At the LDA level, InAl5 intermetallic (space group No. 47) shows a theoretical band gap of 0.00 eV. In experiments on Si2N2O (Cmc21), a = 8.871, b = 5.491, c = 4.85 Å (diffraction, on the paper's own axes). In experiments on unstrained Si2N2O (orthorhombic, Cmc21), the density is 2.81 g/cm³ (theoretical (full) density). At the r2SCAN level, sinoite (disilicon dinitride oxide) (under biaxial strain of +3% in the (001) plane) shows a lattice constant a of 9.155 Å, a lattice constant b of 5.667 Å, a lattice constant c of 4.806 Å, a density of 2.669 g/cm³, a mean distance to the nearest neighbour of 1.680 Å and a shortest distance from Si to its first shell of neighbours of 1.648 Å. At the PBEsol level, TiV2Co6Sn3 intermetallic (space group No. 71) shows a volume of 13.2 Å³/atom. At the HSE06 level, MoW3O8 (space group Pm-3m) (remark: doubtful) shows a hole mass (harmonic mean over directions) of 0.920 m_e. As measured, Ca2CuO3 (Immm) has a volume of 12.56 Å³/atom (diffraction). At the PBEsol level, Ca2CuO3 (space group Immm) shows a volume of 12.2 Å³/atom. At the r2SCAN level, scandium aluminum nitride (ScAl5N6) (space group No. 156) (under biaxial strain of -3% in the (0001) plane) shows a lowest optical phonon at the zone centre (negative if imaginary) of 60.43 cm⁻¹. At the HSE06 level, BaGeN2 (space group No. 129) shows a volume of 15.3 Å³/atom. Measurements on unstrained PbTiO3 (P4mm) find a volume of 12.68 Å³/atom (298 K, diffraction). At the mBEEF level, tetragonal PbTiO3 (space group P4mm) (-1% uniaxial strain along [100]) shows a volume of 14.0 Å³/atom. According to BEEF-vdW, KS2Sb (space group No. 15) has a volume of 31.5 Å³/atom. At the HSE06 level, yttrium scandium indium selenide (YSc2In3Se6) (space group No. 12) shows a formation energy of -1.39 eV/atom. According to LDA, LaSc2In2Ga intermetallic (space group No. 139) (remark: doubtful: it includes the strain energy of another functional's geometry) has a formation energy of -0.54 eV/atom. According to r2SCAN, Hf8CoRhZn2 (space group I4/mmm) has a density of 12.59 g/cm³, a mean distance to the nearest neighbour of 2.847 Å, a lattice constant a of 4.555 Å, a lattice constant c of 21.88 Å, a mean distance from Rh to its 8 nearest neighbours of 2.801 Å and a mean distance from Co to its 8 nearest neighbours of 2.801 Å. According to LDA, ordered Hf0.5Zr0.5C (space group No. 59) has a density of states within about 0.2 eV of the Fermi level of 0.148 states/eV per atom. At the HSE06 level, C2CdNiO6 (space group No. 148) (under biaxial strain of +2% in the (0001) plane) (remark: without LO-TO splitting) shows a highest zone-center phonon frequency of 1444 cm-1. According to PBEsol, Mg2OS3Zn2 (space group No. 8) has a static dielectric constant of 11.4. According to r2SCAN, hexagonal perovskite Ba5O15Ta4 (under biaxial strain of +3% in the (0001) plane) has a strain normal to the (0001) plane of -2.042 %.